{"formula": "RuIrSi2", "sg": "P21", "xc": "PBEsol", "density of states within about 0.2 eV of the Fermi level [states/eV per atom]": 0.681}
{"formula": "AlBN2", "sg": "P-6m2", "xc": "r2SCAN", "theoretical band gap [eV]": 2.8}
{"formula": "Fe9CoPtPd", "sg": "Pm", "case": "+1.6% uniaxial strain along [001]", "xc": "PBEsol", "remark": "doubtful", "density of states within about 0.4 eV of the Fermi level [states/eV per atom]": 0.848}
{"formula": "TaW3S8", "sg": "Cm", "xc": "r²SCAN+rVV10", "remark": "doubtful", "density of states within about 0.4 eV of the Fermi level [states/eV per atom]": 0.217}
{"formula": "Ag2CuSn", "sg": "P21/m", "xc": "PBE", "formation energy [eV/atom]": 0.0}
{"formula": "CsScMnF6", "sg": "Imma", "xc": "r2SCAN", "largest spin moment on one atom [μB]": 4.620}
{"formula": "Ti3HfCN3", "sg": "R3m", "case": "-1% biaxial strain in the (0001) plane", "xc": "PBE", "lattice constant a [Å]": 3.055, "lattice constant c [Å]": 30.23, "density [g/cm³]": 7.666, "mean distance to the nearest neighbour [Å]": 2.150, "shortest distance from C to its first shell of neighbours [Å]": 2.141, "longest distance from C to its first shell of neighbours [Å]": 2.230}
{"formula": "ZrSiS", "sg": "P4/nmm", "case": "+1% biaxial strain in the (001) plane, other dimensions held", "measured": "unstrained ZrSiS (tetragonal PbFCl-type, P4/nmm): highest zone-centre phonon = 347 cm⁻¹ (single crystal, 300 K, Raman spectroscopy)", "xc": "LDA", "remark": "without LO-TO splitting", "highest zone-center phonon frequency [cm-1]": 347}
{"formula": "zirconium(IV) silicate (ZrSiO4)", "sg": "Cmmm", "xc": "PBEsol", "lowest optical phonon at the zone centre (negative if imaginary) [cm⁻¹]": 132.8}
{"formula": "VN", "sg": "P63/mmc", "case": "-3% biaxial strain in the (0001) plane", "xc": "r2SCAN", "lowest optical phonon at the zone centre (negative if imaginary) [cm⁻¹]": 302.3}
{"formula": "Sc3InN4", "sg": "Pmmm", "xc": "MACE-MPA-0 (machine-learned potential)", "energy relative to the Fmmm order [meV/atom]": 8.591}
{"formula": "yttrium monoaluminate (YAlO3)", "sg": "Cc", "xc": "MACE-MPA-0 (machine-learned potential)", "remark": "without LO-TO splitting", "highest zone-center phonon frequency [cm-1]": 763}